Simulation summary

(110)-oriented α-Ta surface, 7.0 Å film | DFT-PBE | specific surface energy: 2.60 J m-2 [lab value: Ta (bcc, Im-3m): mean surface energy = 2.8 J/m²]
(11-20)-oriented InGa2As2Sb surface [P3m1], 6.4 Å film | HSE06+D3(BJ) | theoretical direct gap Eg,dir: 1.026 eV
Bi3SbTe6, neutral vacant Te site (site 4 of 6) in a sheet, 20-atom cell | optB88-vdW | ionization potential: 4.72 eV
Si2CGe [Cm] | DFT-PBEsol | cell volume per atom: 14.9 Å3/atom
Mg3CdZn2O6 [Pm], neutral Cd-on-Mg antisite (site 1 of 3), 24-atom cell | DFT-PBE | average displacement of first-nearest-neighbor atoms away from the defect site: 0.177 Å | max. displacement of host atoms: 0.228 Å
MgZnO2 [P3m1], neutral O vacancy (site 5 of 6), 48-atom cell, from the pure elements | r2SCAN+rVV10 (remark: doubtful: it includes the strain energy of another functional's geometry) | formation enthalpy: 5.94 eV
(100)-oriented LiSiNO surface [Pca21], 7.9 Å film | DFT-PBEsol | ionization potential: 6.04 eV
TaWN2 [Imm2], (100) surface, 4.3 Å film | DFT-PBEsol | density of states within about 0.2 eV of the Fermi energy: 0.913 states/eV per atom
Ge3C [P63mc], neutral Ge-on-C antisite, 32-atom cell | DFT (LDA) | density of states within about 0.4 eV of the Fermi energy: 0.149 states/eV per atom
CaC2 [I4/mmm], (001) surface, 12.7 Å film | hybrid DFT (HSE06) | ionization potential: 6.98 eV
(010)-oriented Rb2S surface [Pnma], 7.6 Å film | SCAN (remark: doubtful: it includes the strain energy of another functional's geometry) | specific surface energy: 0.32 J m-2
IrSeTe [R3], neutral vacant Se site (site 2 of 2), 24-atom cell | DFT-PBE | density of states within about 0.4 eV of the Fermi energy: 0.567 states/eV per atom
Nb2C, slab cut parallel to the (10-10) plane, about 8 Å thick | DFT-PBEsol | density of states within about 0.2 eV of the Fermi energy: 0.872 states/eV per atom
Mg4GaBi [R-3m] | DFT-PBE | density of states within about 0.2 eV of the Fermi energy: 0.162 states/eV per atom
B11SiAs2 [P1], far pair | DFT (r2SCAN) (remark: doubtful: the reference from which the result counts may be unsound) | pair interaction energy (negative = attractive): 1.149 eV
SrCu2As2 [I4/mmm], (100) surface, 4.1 Å film | DFT (r2SCAN) | specific surface energy: 0.87 J m-2
(100)-oriented rutile VO2 surface [P42/mnm], 11.3 Å film | DFT-PBEsol | electron work function: 5.72 eV [lab value: VO2 (P21/c): work function = 4.81 eV]
(10-10)-oriented Co2Cu surface [P-3m1], 4.3 Å film | DFT-PBEsol | mean nearest-neighbour (NN) spacing: 2.332 Å | geometric slab thickness excluding atomic radii: 3.085 Å | shortest interatomic distance: 2.264 Å
(110)-oriented zinc-blende Si0.5Ge0.5 surface [F-43m], 5.9 Å film, hydrogen-capped | PW91 | E_vac − E_CBM: 3.25 eV
MnP-type NiGe | DFT (r2SCAN) | ΔEf: -0.26 eV per atom
3R-MoSe2 [R3m] | optB88-vdW | theoretical band gap: 0.90 eV [lab value: MoSe2 (3-layer polytype, R3m): optical gap = 1.4 eV (nanostructure, 2 layers, 4 K, photoluminescence)]
Si3C5 [P-43m] | revPBE | bulk modulus B: 232 GPa
zinc-blende MgSe | HSE06@PBE | theoretical direct gap Eg,dir: 3.561 eV [lab value: band gap = 4.0 eV (zincblende)]
Co2PtNi9 [P-3m1] | EAM (force field) | bulk modulus B: 191 GPa